Calculated properties

HSE06 predicts that YScS3 in Pnma has a theoretical direct gap E<sub>g</sub>^dir of 2.93 eV.
PBE predicts that the trigonal CuSb<sub>2</sub>Se<sub>4</sub>(0001) surface in P3m1, no. 156 has a surface formation energy of 0.0 J/m2.
HSE06 predicts that MgBeSe2 in Pna21 has a theoretical direct gap E<sub>g</sub>^dir of 4.16 eV.
r2SCAN gives tetragonal ZnSr<sub>2</sub>O<sub>2</sub>Cl<sub>2</sub> in I4/mmm, no. 139 (gap: HSE06, wavelength: 589, thickness: 500) a theoretical Kane energy at the minimum direct band gap of 0.00 eV.
PBE gives orthorhombic Tl<sub>2</sub>KO<sub>2</sub>F<sub>3</sub> in Cmcm, no. 63 a theoretical direct gap E<sub>g</sub>^dir of 1.22 eV.
r2SCAN predicts that cubic BeOs<sub>2</sub>Si in Fm-3m, no. 225 has a ρ of 14.74 g/cm3, an E<sub>hull</sub> (compound itself excluded from the hull) of 86 meV per atom, a cohesive energy per atom of 6.48 eV atom⁻¹ and a DOS at the Fermi level of 0.50 per eV per atom.
VASP (PBEsol) predicts that a crystal of GaP with magnesium doping of 10^20 per cm³, thermally annealed at 550 °C following 1000 °C growth at anion share 0.3 under hydrogen at 10^−1 bar has a log10 of the hole concentration in cm⁻³ of 19.87, a log10 of the compensating charge density in e/cm³ of 18.95 and a dopant chemical potential relative to saturation of 0.379 eV.
r2SCAN gives the tetragonal Pt<sub>2</sub>AcGe<sub>2</sub>(103) surface in I4/mmm, no. 139 a work function of 4.0 eV.
r2SCAN predicts that RaRhGe in Pnma has a mean atomic volume of 29 Å3/atom.
PBEsol gives monoclinic Pb<sub>2</sub>Sr<sub>3</sub>Tl<sub>2</sub>F<sub>12</sub> in C2/m, no. 12 a ρ of 6.24 g/cm3.
r2SCAN predicts that the (110) surface of Ac2CoRu3B4 in C2 (no spin) has a surface formation energy of 1.4 J/m2.
r2SCAN+rVV10 predicts that ThBa2P2 in P-3m1, No. 164 has a ρ of 5.21 g/cm3, an E<sub>hull</sub> (compound itself excluded from the hull) of 59 meV per atom, a cohesive energy per atom of 4.85 eV atom⁻¹ and a DOS at the Fermi level of 0.57 per eV per atom.
optB86b-vdW gives delafossite InAgO<sub>2</sub> a mean atomic volume of 15 Å3/atom. Measurements on InAgO2 (R-3m) find a volume of 14.63 Å³/atom (diffraction).
r2SCAN gives monoclinic ZnPt<sub>2</sub>Rh in P2/m, no. 10 (remark: the magnetic order is undecided) a magnetic moment per atom of 0.1 μB per atom.
VASP (PBEsol) gives ZnTe with 10% CdTe, doped with 10^17.5 cm⁻³ As, grown at 500 °C with anion share 0.5 (remark: an upper limit) a log10 of the compensating charge density in e/cm³ of 12.
r2SCAN+rVV10 gives tetragonal MgBaSbF in P4/nmm, no. 129 a formation energy from the elements of -2.2 eV atom⁻¹.
r2SCAN predicts that tetragonal Zr<sub>3</sub>Si<sub>4</sub>Te<sub>2</sub> in I4/mmm, no. 139 has a formation energy from the elements of -0.7 eV atom⁻¹.
r2SCAN gives scheelite-type WPbO<sub>4</sub> a ρ of 8.35 g/cm3, an E<sub>hull</sub> (compound itself excluded from the hull) of -66 meV per atom and a cohesive energy per atom of 5.75 eV atom⁻¹. As measured, WPbO4 (I41/a) has a density of 8.4 g/cm³ (stolzite, calculated from unit cell).
r2SCAN gives cubic P<sub>4</sub>O<sub>6</sub> in I-43m, no. 217 a formation energy from the elements of -1.6 eV atom⁻¹. Experiment gives P4O6 (P21/m) a formation enthalpy of -1640.1 kJ/mol (298 K).
r2SCAN predicts that tetragonal Sn<sub>2</sub>PdRuTa<sub>2</sub> in P-4m2, no. 115 has a magnetic moment per atom of 0.0 μB per atom.
HSE06 with PBE spin-orbit shift and PBE potential alignment predicts that the cation-first AlSb/Ge<sub>5</sub>Sn<sub>3</sub> interface with Ge<sub>5</sub>Sn<sub>3</sub> under +0.3% strain (remark: positive if it keeps its carrier in the second material) has a valence-band offset ΔE<sub>v</sub> of 0.828 eV and a conduction-band discontinuity ΔE<sub>C</sub> of 1.06 eV.
LDA predicts that tetragonal CuV<sub>4</sub>Ge<sub>3</sub> in I4/mcm, no. 140 has a mean atomic volume of 13 Å3/atom.
r2SCAN+rVV10 gives the trigonal CoKS<sub>2</sub>(10-10) surface in P-3m1, no. 164 (NSP calculation) a surface formation energy of 0.5 J/m2.
r2SCAN predicts that CaCu5-type LaCu5 in P6/mmm has a formation energy from the elements of -0.1 eV atom⁻¹. In the lab, it shows a formation enthalpy of -75.7 kJ/mol (298 K).
PBE predicts that orthorhombic ZnCuTe<sub>2</sub> in Pmc2<sub>1</sub>, no. 26 has a magnetic moment per atom of 0.0 μB per atom.
r2SCAN+rVV10 gives the hexagonal AuLaBa(0001) surface in P6<sub>3</sub>/mmc, no. 194 (remark: perhaps lowered by a distortion) a surface formation energy of 0.5 J/m2.
r2SCAN+rVV10 gives fluorite-type LaH2 in Fm-3m a mean atomic volume of 15 Å3/atom. When it is measured, the volume is 15.00 Å³/atom (diffraction).
r2SCAN gives GaN: GaN with 1 C, 1 O and 1 H added, and 2 Ga and 1 N removed, structure 7c5580 an energy relative to the starting structure of -0.51 eV.
r2SCAN+rVV10 gives monoclinic IrBiTe in P2<sub>1</sub>/c, no. 14 a formation energy from the elements of -0.3 eV atom⁻¹.
r2SCAN predicts that trigonal HgSrBaF<sub>6</sub> in P3m1, no. 156 has a magnetic moment per atom of 0.0 μB per atom.
PBEsol interface line-up with HSE06 oxide band edges gives TaC on 1.8 nm HfO2 and 0.7 nm SiO2, cap plane with 1 Ti, oxygen plane with 2 N an effective work function of the gate electrode (Φ<sub>m</sub>,eff) of 4.54 eV.
PBEsol rigid separation predicts that TiN electrode on a HfO<sub>2</sub>/SiO<sub>2</sub> bilayer (2.1 nm/0.5 nm) with the oxygen plane containing 2 nitrogen, the contact plane containing 4 hafnium and the second plane missing 2 of its atoms has an interface separation work (W<sub>sep</sub>) of 6.13 J/m2.